First-principles data

## ScLuSi2O7 [C2, monoclinic], at 2 GPa
r2SCAN results
distance from Lu to its farthest first-shell neighbor: 2.325 Å
relative change in volume ΔV/V0: -1.197 %

## SnC [P3m1, trigonal]
LDA results
calculated VBM–CBM gap: 0.00 eV

## VNb2TaC2 [Cm, monoclinic], +1.2% uniaxial strain along [100]
MACE-MPA-0 (machine-learned potential) results
volume per atom: 13.3 Å³ per atom

## BiSbSe2Te, sheet, +2.25% biaxial strain in its plane
PET-OMat-S+D3(BJ) (machine-learned potential) results
E_strained − E_unstrained: 6.315 meV per atom
avg. in-plane σ2D (tension > 0): 1.498 N/m

## ordered W0.5Mo0.5S2, 2D sheet, +4% biaxial strain in its plane
PBEsol results
E_strained − E_unstrained: 46.12 meV per atom
avg. in-plane σ2D (tension > 0): 6.145 N/m

## B2NP [P-4m2, tetragonal]
LDA results
density ρ: 3.269 g/cc
avg. NN distance rNN: 1.717 Å
lattice constant a: 2.868 Å
c-axis length: 4.113 Å
mean distance between the boron site and the 4 closest atoms: 1.771 Å

## ordered Zr0.5Ti0.5O2 [Pc, monoclinic], -2.4% biaxial strain in the (010) plane
CHGNet 0.3.0 (machine-learned potential) results
volume per atom: 11.2 Å³ per atom

## Si2GeO6 [C2, monoclinic]
PBEsol results
min. Ge–1NN distance: 1.758 Å
distance from Ge to its farthest first-shell neighbor: 1.760 Å

## LaYO3 [P3m1], +2% uniaxial strain along [11-20]
GW (G₀W₀@PBE) results
calculated VBM–CBM gap: 5.49 eV

## Al2GaN3 [P3m1, trigonal], -1% biaxial strain in the (0001) plane
PBE results
ε⊥ (normal to the (0001) plane): 0.498 %

## Nb2CN [P3m1, trigonal]
PBEsol results
lattice constant a: 3.264 Å
c-axis length: 5.784 Å
density ρ: 6.593 g/cc
avg. NN distance rNN: 2.018 Å
min. N–1NN distance: 2.016 Å
distance from N to its farthest first-shell neighbor: 2.079 Å

## NiAl2 [I4/mmm]
PBEsol results
bulk modulus B0: 134 GPa

## ordered Si0.5Ge0.5 [P-6m2, hexagonal], +1.6% biaxial strain in the (0001) plane, other dimensions held
r2SCAN results
remark: without LO-TO splitting
ω_max(Γ): 462 cm^-1
experiment: Si0.5Ge0.5 (diamond-type random alloy, Fd-3m): highest zone-centre phonon 490 cm⁻¹ (film, 300 K, Raman scattering)

## Y3NiAlS7 [P63], -1% biaxial strain in the (0001) plane
PBE results
remark: not the ground state; doubtful
net magnetic moment μ: 0.02 μB/atom

## periclase (MgO), +1% biaxial strain in the (001) plane
PBEsol results
lowest q = 0 optical phonon frequency ν_opt (minus sign if imaginary): 361.6 cm^-1
⟨ε∞⟩: 3.183
zero-frequency electronic refractive index (directional average): 1.784
Δn (ne − no): -0.011
experiment: unstrained MgO (Fm-3m): electronic permittivity 3 (square of refractive index), refractive index 1.74 (at 589 nm)

## ordered Cd0.5Mg0.5S0.5Se0.5 [Pmm2, orthorhombic]
LDA results
volume per atom: 24.6 Å³ per atom